Simulation summary

MgMnBr6 [No. 149]
functional: DFT-PBEsol
largest spin moment on one atom: 2.868 μB
magnetocrystalline anisotropy (positive for an easy axis): -0.171 meV/atom
magnetocrystalline anisotropy per volume (positive for an easy axis): -1.106 MJ/m³
orbital moment of the most magnetic element: 0.048 μB

Sm2CrMoO8 [No. 119], uniaxially strained by +3% along [001]
functional: HISS
largest spin moment on one atom: 4.919 μB

Tl2NiSnTe4 [No. 121]
functional: Hartree-Fock
largest spin moment on one atom: 1.889 μB

BaTi2AlO6 [No. 8]
functional: MS-PBEl
largest spin moment on one atom: 0.813 μB

MnCo2B4 [Immm], spins up-up-down-down
functional: DFT-r2SCAN
largest spin moment on one atom: 2.100 μB

Li2MnSiSe4 [No. 121], (001)-plane biaxial strain: +0.75%
functional: MS2
largest spin moment on one atom: 4.302 μB

FeI3 [No. 162]
functional: DFT-HSE06
largest spin moment on one atom: 3.986 μB

Mg2CuAs2O8 [No. 2]
functional: DFT-HSE06
largest spin moment on one atom: 0.743 μB

MnPd [No. 123], under 3 GPa
functional: PBEsol+SOC
remark: not the ground state
largest spin moment on one atom: 3.805 μB
largest orbital moment on one atom, in size: 0.029 μB
lab value: MnPd (CuAuI type, P4/mmm) at ambient pressure: ordered moment = 4.4 μB (for Mn, 298 K, neutron diffraction)

hexagonal Gd2O3, (10-10) in-plane biaxial strain of +1.5%, no out-of-plane cell relaxation
functional: SOGGA11
largest spin moment on one atom: 6.780 μB
energy relative to the unstrained cell: 3.886 meV/atom
mean in-plane stress, positive in tension: 3.522 GPa

SrMnSb2 [No. 129], (001)-plane biaxial strain: +1.5%
functional: DFT-r2SCAN
largest spin moment on one atom: 4.285 μB
energy relative to the unstrained cell: 3.902 meV/atom
mean in-plane stress, positive in tension: 1.443 GPa
lab value: unstrained SrMnSb2 (orthorhombic Pnma): ordered moment = 3.8 μB (for Mn, neutron diffraction)

CrAlF6 [Fm-3m]
functional: DFT-PBEsol
largest spin moment on one atom: 2.685 μB

CaMnWO6 [P312]
functional: WC
largest spin moment on one atom: 2.668 μB

CuAs2O4 [No. 135], (110)-plane biaxial strain: -1.5%
functional: rev-vdW-DF2
largest spin moment on one atom: 0.608 μB
energy relative to the unstrained cell: 2.766 meV/atom
mean in-plane stress, positive in tension: -1.790 GPa

CrAsS4 [C2/m], started as C2
functional: rVV10
largest spin moment on one atom: 2.621 μB
energy relative to the C2/m (form 1) structure: 0.000 meV/atom

Sr2FeCuO4 [No. 12], under 4.5 GPa
functional: AK13
largest spin moment on one atom: 2.763 μB

GdVO4 [I41/amd]
functional: PBEsol+U+SOC
largest spin moment on one atom: 6.807 μB
largest orbital moment on one atom, in size: 0.008 μB

Mg2Mn2S3Te [No. 160]
functional: revM11
largest spin moment on one atom: 4.543 μB

rutile MoO2, (110)-plane biaxial strain: +1.5%
functional: DFT (LDA)
largest spin moment on one atom: 0.000 μB

Ba3Sc2Cr2As2O5 [I4/mmm]
functional: DFT-HSE06
largest spin moment on one atom: 3.594 μB

CaInVF6 [No. 149], uniaxially strained by -1% along [0001]
functional: DFT-HSE06
largest spin moment on one atom: 1.867 μB
energy relative to the unstrained cell: 0.580 meV/atom
uniaxial stress, positive in tension: -0.257 GPa

Cs5CoSeO2 [No. 123]
functional: DFT-r2SCAN
largest spin moment on one atom: 1.860 μB

SmAsO4 [No. 88]
functional: HSE12
largest spin moment on one atom: 4.965 μB

Zr2Ti2CrN5 [No. 8], FM configuration
functional: DFT-HSE06
largest spin moment on one atom: 2.284 μB

YCrO3 [Pnma]
functional: WC
remark: not the ground state
largest spin moment on one atom: 2.539 μB
lab value: ordered moment = 3 μB (orthorhombic perovskite, for Cr, neutron diffraction)

CoB2O4 [No. 15], +−+− spin arrangement
functional: PBEsol+U
largest spin moment on one atom: 2.697 μB

MnAlO3 [No. 148]
functional: DFT-HSE06
remark: not the ground state
largest spin moment on one atom: 3.759 μB

Sr2RuMnO6 [P4/mbm]
functional: DFT-HSE06
largest spin moment on one atom: 3.496 μB

Pb2FeTaO6 [No. 25], uniaxially strained by +1% along [001]
functional: LAK
remark: not the ground state
largest spin moment on one atom: 4.156 μB
lab value: unstrained Pb2FeTaO6 (alloy, R3m): ordered moment = 3.08 μB (for Fe, 10 K, neutron powder diffraction)

CrIr5 [No. 65], spiral order, spins rotating in 120° steps
functional: DFT (LDA)
largest spin moment on one atom: 0.002 μB

PbMn2Cl6 [No. 162]
functional: DFT (LDA)
largest spin moment on one atom: 4.280 μB

KCdCrBr6 [No. 149], (0001)-plane biaxial strain: +1%
functional: DD-PBE0
largest spin moment on one atom: 3.053 μB